First-principles data

AgCuMgSiTe$_{3}$Se (Pc, No. 7) was studied in r2SCAN+rVV10, where its net magnetic moment μ equals 0.0 μB/atom.

Within r2SCAN0, LiMg$_{7}$(IO$_{4}$)(SO$_{4}$)$_{7}$ (P1, No. 1) is found to have a net magnetic moment μ of 0.0 μB/atom.

Ag$_{8}$Hg$_{3}$RhSn$_{4}$Te$_{8}$Se$_{8}$ (C2, No. 5) was studied in r2SCAN+rVV10, where its net magnetic moment μ equals 0.0 μB/atom.

MgZnO$_{2}$ (Cmmm, No. 65) was studied in r2SCAN+rVV10, where its net magnetic moment μ equals 0.0 μB/atom.

NbCl$_{3}$ (Amm2, No. 38) was studied in r2SCAN+rVV10 (remark: the magnetic order is undecided), where its net magnetic moment μ equals 0.0 μB/atom.

Pt18Te17 (Cm) was studied in r2SCAN+rVV10, where its net magnetic moment μ equals 0.0 μB/atom.

Within r²SCAN, Ta2Co2GaAs (I-42d) is found to have a net magnetic moment μ of 0.0 μB/atom.

Within r2SCAN+rVV10, MoInB (Cmcm, No. 63) is found to have a net magnetic moment μ of 0.0 μB/atom.

Within r²SCAN, MnSc$_{5}$Nb$_{6}$O$_{24}$ (P$\bar{1}$, No. 2) is found to have a net magnetic moment μ of 0.0 μB/atom.

double perovskite Sm$_{2}$NiMnO$_{6}$ was studied in r2SCAN+U (remark: 4f moments left out), where its net magnetic moment μ equals 0.5 μB/atom. Experiment gives it a saturation moment per atom of 0.505 μB (polycrystal, magnetisation at 5 K and 5 T).

BaCuGe (P6$_{3}$/mmc, No. 194) was studied in PBEsol, where its net magnetic moment μ equals 0.0 μB/atom.

Within r2SCAN+U, EuAg$_{7}$Mn$_{7}$InF$_{48}$ (P1, No. 1) (remark: the magnetic order is undecided) is found to have a net magnetic moment μ of 0.3 μB/atom.

Within r2SCAN+rVV10, InSe (Pnnm, No. 58) is found to have a net magnetic moment μ of 0.0 μB/atom.

Within r²SCAN, Ba$_{8}$Ru$_{7}$O$_{24}$ (P$\bar{3}$m1, No. 164) is found to have a net magnetic moment μ of 0.0 μB/atom.

Within r²SCAN, NaSr$_{3}$SiS$_{3}$ (I$\bar{4}$3m, No. 217) is found to have a net magnetic moment μ of 0.0 μB/atom.

KLiNb$_{2}$O$_{4}$ (P$\bar{3}$m1, No. 164) was studied in r²SCAN, where its net magnetic moment μ equals 0.0 μB/atom.

SrWO$_{4}$ (P4/nbm, No. 125) was studied in r²SCAN, where its net magnetic moment μ equals 0.0 μB/atom.

Tl$_{2}$CaTe$_{2}$ (R$\bar{3}$m, No. 166) was studied in r2SCAN+rVV10, where its net magnetic moment μ equals 0.0 μB/atom.

Within r2SCAN+rVV10, HfSnS3 (P21/m) is found to have a net magnetic moment μ of 0.0 μB/atom.

Sn$_{5}$O$_{8}$ (P2$_{1}$/c, No. 14) was studied in r2SCAN+rVV10, where its net magnetic moment μ equals 0.0 μB/atom.

Y4Hf5N10 (P2/m) was studied in LDA, where its net magnetic moment μ equals 0.0 μB/atom.

Ti$_{2}$Nb$_{2}$S$_{5}$ (P6$_{3}$/mmc, No. 194) was studied in r2SCAN+rVV10, where its net magnetic moment μ equals 0.0 μB/atom.

Within vdW-DF-cx, LaTe$_{3}$ (P2$_{1}$/m, No. 11) is found to have a net magnetic moment μ of 0.0 μB/atom.

Within r²SCAN, Co$_{2}$O$_{3}$ (Fddd, No. 70) is found to have a net magnetic moment μ of 0.0 μB/atom.

ScPd$_{3}$ (P6$_{3}$/mmc, No. 194) was studied in r²SCAN, where its net magnetic moment μ equals 0.0 μB/atom.

ZrCoAl5 (P4/mmm) was studied in r²SCAN, where its net magnetic moment μ equals 0.0 μB/atom.

Ni$_{3}$InC (Pm$\bar{3}$m, No. 221) was studied in r²SCAN, where its net magnetic moment μ equals 0.0 μB/atom.

SnSbO$_{4}$ (Cmmm, No. 65) was studied in r2SCAN+rVV10, where its net magnetic moment μ equals 0.0 μB/atom.

Within LDA, Ni$_{2}$PtSi$_{6}$ (Immm, No. 71) is found to have a net magnetic moment μ of 0.0 μB/atom.

Zr6Pb3C4 (P-6m2) was studied in PBEsol, where its net magnetic moment μ equals 0.0 μB/atom.

Within r2SCAN+rVV10, HfVTe$_{4}$ (P2/m, No. 10) is found to have a net magnetic moment μ of 0.3 μB/atom.

Ba$_{4}$Sr$_{3}$IClF$_{12}$ (P$\bar{6}$, No. 174) was studied in r²SCAN, where its net magnetic moment μ equals 0.0 μB/atom.